Calculated properties

Within r²SCAN, Al<sub>2</sub>Si<sub>2</sub>O<sub>7</sub> (C2/c, no. 15) is found to have an incompressibility of 146 GPa.
MgCdSb4 (C2) was studied in r2SCAN+rVV10, where its volume per atom equals 31.0 Å3/atom.
Within r²SCAN, a (0 1 0)-oriented surface of ScRh<sub>3</sub>Ga<sub>2</sub> (Cmmm, no. 65) is found to have a surface formation energy of 1.67 J m-2.
Within r2SCAN with independent particles and HSE06's gap, CaAgCdO3 (P-1) is found to have a variation of the optical absorption onset with polarisation of 0.48 eV, an ε<sub>∞</sub> (IPA) of 14.11, a theoretical maximum solar cell efficiency for a film 30 nm thick of 15.2 % and a linear absorption coefficient at a wavelength of 589 nm of 25.18 per μm.
Mn<sub>2</sub>Ga<sub>3</sub>AlO<sub>8</sub> (R-3m, no. 166) was studied in r2SCAN+U, where its ΔH<sub>f</sub> equals -2.38 eV/atom.
Within r²SCAN, a (1 1 1)-oriented surface of TlBa<sub>3</sub>Cu<sub>8</sub>Te<sub>2</sub>Se<sub>6</sub> (P4/mmm, no. 123) is found to have a surface formation energy of 0.35 J m-2.
Within r²SCAN, Al<sub>2</sub>O<sub>3</sub> (Cmc2<sub>1</sub>, no. 36) is found to have an electronic contribution to the dielectric constant of 2.44, a wavenumber of the lowest optical phonon at the Γ point of 164 cm^-1 and a highest zone-centre phonon wavenumber with the longitudinal-optical (LO) correction of 1162 cm^-1. Experiment gives Al2O3 (phase not stated) an electronic permittivity of 3.1 (from n squared).
Within HSE06 with spin-orbit coupling where it matters, over all directions, Na<sub>2</sub>Li<sub>2</sub>Ca<sub>8</sub>BiSb<sub>3</sub>O<sub>4</sub> (Pmmm, no. 47) (carriers: both) is found to have an electron band mass of 0.20 m_0.
Within r2SCAN+rVV10, Hg3TeO6 (Ia-3d) is found to have a ΔH<sub>f</sub> of -0.69 eV/atom.
Within r2SCAN+U, wolframite-type FeMoO4 is found to have a theoretical density of 5.54 g/cm^3 and a ΔE vs. competing phases of 20 meV/atom. Experimentally, FeMoO4 (β (MnMoO4 type, monoclinic), C2/m) has a density of 4.368 g/cm³ (X-ray density).
Within r²SCAN, a (1 1 0)-oriented surface of LiAlSi<sub>5</sub> (Cmc2<sub>1</sub>, no. 36) is found to have a surface formation energy of 0.94 J m-2.
BaAg<sub>2</sub>Se<sub>2</sub> (Pnma, no. 62) (temperature: 300) was studied in Boltzmann equation in r2SCAN+rVV10, where its mean relative phonon linewidth at 300 K (BTE, r2SCAN) equals 10.41 %.
Within r2SCAN+rVV10, Bi<sub>7</sub>Te<sub>10</sub>I (P3m1, no. 156) is found to have an incompressibility of 28 GPa.
Within HSEsol, zinc-blende GaAs (F-43m) is found to have a calculated bandgap of 1.42 eV. Experimentally, GaAs (F-43m) has a band gap of 1.42 eV (zincblende, 300 K, spectroscopic ellipsometry).
The (100) surface of RbMnHfF7 (Cmcm) was studied in r2SCAN+U, where its surface formation energy equals 0.44 J m-2.
BaSnGeAs<sub>2</sub> (P4<sub>2</sub>mc, no. 105) (temperature: 300, bands: hse06, carriers: electrons, doping: 19) was studied in phonons at Γ and the response to a field (r2SCAN), where its ε<sub>static</sub> as supplied to AMSET equals 21.6 and its effective energy of the polar optical phonons equals 14 meV.
cubic antiperovskite Mn<sub>3</sub>CuN was studied in r²SCAN, where its calculated bandgap equals 0.00 eV.
Within r²SCAN, Cu5NiGa2S8 (Imm2) is found to have an incompressibility of 86 GPa.
Within r²SCAN, the (310) surface of ZrTi2 (C2/m) is found to have a surface formation energy of 1.90 J m-2.
The (101) surface of NaAlSi6O(CN2)4N6 (P21) was studied in r²SCAN, where its surface formation energy equals 1.27 J m-2.
Within r²SCAN, Pd<sub>2</sub>SeI<sub>2</sub> (P4<sub>1</sub>2<sub>1</sub>2, no. 92) is found to have a calculated bandgap of 0.84 eV.
A (1 1 1)-oriented surface of Zr<sub>3</sub>S<sub>4</sub> (Cmmm, no. 65) was studied in r²SCAN, where its surface formation energy equals 0.78 J m-2.
ScHfTi (P-6m2, no. 187) was studied in r²SCAN, where its net transport spin polarization along the majority-spin direction equals 0.00 %, its minimum plasma frequency over all directions equals 2.27 eV, its maximum plasma frequency over all directions equals 3.31 eV, its resistivity–MFP product equals 18.5 10⁻¹⁶ Ω m², its minimum ρλ over the transport axes equals 12.9 10⁻¹⁶ Ω m² and its product of bulk resistivity and mean free path along the least favourable axis equals 23.6 10⁻¹⁶ Ω m².
Within r²SCAN, LaSi2 (P6/mmm) is found to have a theoretical density of 4.98 g/cm^3, a cohesive energy of 5.09 eV/atom and a DOS(E<sub>F</sub>) of 0.693 per eV per atom. Experimentally, LaSi2 (ThSi2 type, I41/amd) has a density of 4.95 g/cm³ (X-ray density).
The (100) surface of Zn4Se3S (P-43m) was studied in r²SCAN, where its surface formation energy equals 0.63 J m-2.
RuWO<sub>4</sub> (P2<sub>1</sub>2<sub>1</sub>2, no. 18) was studied in r2SCAN+U, where its theoretical density equals 9.20 g/cm^3 and its ΔE vs. competing phases equals 36 meV/atom.
Within r²SCAN, Li<sub>2</sub>Ge<sub>3</sub>B<sub>12</sub> (P4<sub>2</sub>/mmc, no. 131) is found to have a volume per atom of 9.6 Å3/atom.
Within r2SCAN+U, CsLiV<sub>2</sub>Si<sub>4</sub>O<sub>12</sub> (C2/m, no. 12) is found to have a net magnetic moment μ of 0.00 μ_B/atom.
Sr<sub>3</sub>Cd<sub>2</sub>O<sub>5</sub> (R-3m, no. 166) was studied in r²SCAN, where its calculated bandgap equals 2.51 eV.
Within perturbation theory (r2SCAN), SnGeTe<sub>2</sub> (R3m, no. 160) (temperature: 900, bands: hse06, carriers: holes, doping: 19) is found to have an electronic dielectric constant supplied to AMSET of 32.2.
NaAgSb<sub>2</sub> (P2<sub>1</sub>2<sub>1</sub>2<sub>1</sub>, no. 19) was studied in Boltzmann equation in r2SCAN, where its off-diagonal fraction κ<sub>OD</sub>/κ<sub>L</sub> at 300 K (BTE, r2SCAN) equals 20.79 %, its ratio of maximum to minimum directional lattice thermal conductivity at 300 K from the Boltzmann transport equation with the r2SCAN functional equals 1.28, its smallest eigenvalue of the κ<sub>L</sub> tensor at 300 K (r2SCAN-BTE) equals 0.55 W/mK, its mean relative phonon linewidth at 300 K (BTE, r2SCAN) equals 5.42 % and its r2SCAN BTE lattice thermal conductivity at 300 K, averaged over x, y and z equals 0.65 W/mK.
Li<sub>18</sub>ZnNi<sub>3</sub>Mn<sub>4</sub>(CO<sub>3</sub>)<sub>8</sub>F<sub>18</sub> (P-1, no. 2) was studied in r²SCAN, where its ΔH<sub>f</sub> equals -2.31 eV/atom.